DFT results

- AlCu2Ni [#216], external pressure of 10 GPa: GGA-PBE V/N 11.4 Å3/atom
- Hf2Hg [#139]: SevenNet-l3i5 (machine-learned potential) V/N 21.9 Å3/atom
- SbNiO3 [P4mm]: rev-vdW-DF2 V/N 11.3 Å3/atom
- RuSn2 [#136]: RPBE V/N 24.9 Å3/atom; vs lab value: RuSn2 (I4/mcm): volume = 19.37 Å³/atom (diffraction)